Calculated properties

1. trigonal In2Ga2PAs3 (P3m1), under 2 GPa pressure: DFT-r2SCAN (remark: without LO-TO splitting) top zone-centre optical mode 340 1/cm
2. tetragonal Hf2CO (I41/amd): LAK density of electronic states g(E) within roughly 0.2 eV on either side of the Fermi level 0.290 states/eV per atom
3. Cd2HfO4 (C2/m): DFT-PBEsol (remark: doubtful: two programs disagree under PBEsol; without LO-TO splitting) top zone-centre optical mode 665 1/cm
4. AlIn3AsSb3 (Pmm2): PET-OMAD-S (machine-learned potential) Debye temperature derived from elastic moduli 208.8 K
5. orthorhombic Pt5Cu (Cmmm): EAM (force field) lowest Γ-point phonon frequency excluding acoustic modes (imaginary reported as negative) 92.67 1/cm
6. tetragonal ordered Cs1.5Rb0.5S (P-4m2), under 0.5 GPa pressure: DFT-r2SCAN volume 42.6 Å³/atom
7. tetragonal Pt2CuAl (P4/mmm): SevenNet-0 (machine-learned potential) ΔHf -0.70 eV/atom
8. tetragonal LaRu2GeSi (I4mm): HSE12s density of electronic states g(E) within roughly 0.2 eV on either side of the Fermi level 0.335 states/eV per atom
9. tetragonal BeMgSn2Sb4 (I-42m): SCAN ΔHf -0.06 eV/atom
10. H2GaCl5 (P1): DFT (LDA) electron effective mass 0.86 m_0
11. tetragonal KLi2CuO2 (I4/mmm): DFT-PBEsol ΔHf -1.30 eV/atom
12. orthorhombic InScO3 (Imma): DFT-PBEsol electron effective mass 0.32 m_0
13. CuGaS2 (I-42d), on the lattice of CuInS2: DFT-r2SCAN ⟨dNN⟩ 2.389 Å, ⟨d⟩ from the Ga site to its 4 NNs 2.380 Å
14. MgLiCuSnS4 (I-4), +1% biaxial strain in the (001) plane: RS-DDH+SOC computed direct band gap 2.473 eV
15. rhombohedral CsNa2InCl6 (R3): HISS bulk modulus K 15 GPa
16. SrCu (R-3m): DFT-PBEsol product of resistivity and electron mean free path along the c direction 19.23 10⁻¹⁶ Ω m²
17. orthorhombic Sr2Bi2O7 (Imma): DFT-HSE06 first-shell Sr bond distance (max.) 2.944 Å
18. CdGa4As4S (R3m), on the lattice of ZnGa4As4S: DFT-r2SCAN computed direct band gap 1.216 eV
19. orthorhombic ScYN2 (Pmmm): DFT-r2SCAN harmonic average of the effective mass of holes over crystal directions 0.367 m_0, Hill-averaged shear modulus GH 140.8 GPa, Young's modulus (Voigt–Reuss–Hill average) 337.7 GPa, Hill-averaged Poisson ratio 0.200, polycrystalline longitudinal elastic wave velocity vl 8.547 km s⁻¹
20. HfTiN2O (I4mm), +0.8% biaxial strain in the (110) plane: HSE12 computed direct band gap 2.857 eV
21. cubic NbRhPb (F-43m): DFT-PBEsol (remark: doubtful) average ε∞ 25.78, orientationally averaged refractive index in the long-wavelength limit 5.077
22. trigonal MgLuAu2Zn2 (P-3m1): DFT-HSE06 (remark: doubtful: it includes the strain energy of another functional's geometry) ΔHf -0.55 eV/atom
23. orthorhombic HfSi (Cmcm): DFT-r2SCAN volume 16.9 Å³/atom; vs expt.: HfSi (Pnma): volume = 16.97 Å³/atom (diffraction)
24. Be3ZnSeTe3 (Pm): HISS+SOC (remark: without LO-TO splitting) top zone-centre optical mode 534 1/cm
25. Ti3Bi (Pm-3n): DFT-PBEsol lowest Γ-point phonon frequency excluding acoustic modes (imaginary reported as negative) 65.72 1/cm
26. TaNiSi (F-43m): AM05 ΔHf -0.38 eV/atom
27. tetragonal LaGd2In3 (P4/mmm): DFT-PBEsol ΔHf -0.55 eV/atom
28. monoclinic AuTlI3Br (Cc): DFT-HSE06 (remark: doubtful: it includes the strain energy of another functional's geometry) excess enthalpy over a mechanical mixture of C2/m AuTlBr4 and C2/m AuTlI4 -0.360 meV atom⁻¹
29. tetragonal LuCoSi (P4/nmm): DFT-HSE06 volume 16.4 Å³/atom
30. SrSO4 (I41/amd), on the lattice of CaSO4: DFT-HSE06 computed direct band gap 8.482 eV
31. O1-NiO2 (P-3m1), applied [1-100]–[0001] shear of +2.4%: rVV10 (remark: doubtful: it relaxed to a cell whose proportions differ from the given one's by over 8%) lowest Γ-point phonon frequency excluding acoustic modes (imaginary reported as negative) 471.4 1/cm
32. orthorhombic AuCuSn (Imm2): DFT-r2SCAN density of electronic states g(E) within roughly 0.4 eV on either side of the Fermi level 0.324 states/eV per atom, free-carrier plasma energy averaged over all directions 7.317 eV, orientationally averaged ρλ figure of merit 10.48 10⁻¹⁶ Ω m²